L12 CuNi3, 6 GPa
functional: LDA (VWN)
remark: doubtful
net magnetization: 0.3 μ_B/atom

cubic SrCoO3, biaxial ε_∥ = +1%, (001) plane
functional: DFT-PBE
net magnetization: 0.5 μ_B/atom
measured: unstrained SrCoO3 (cubic perovskite, Pm-3m): saturation moment per atom = 0.5 μB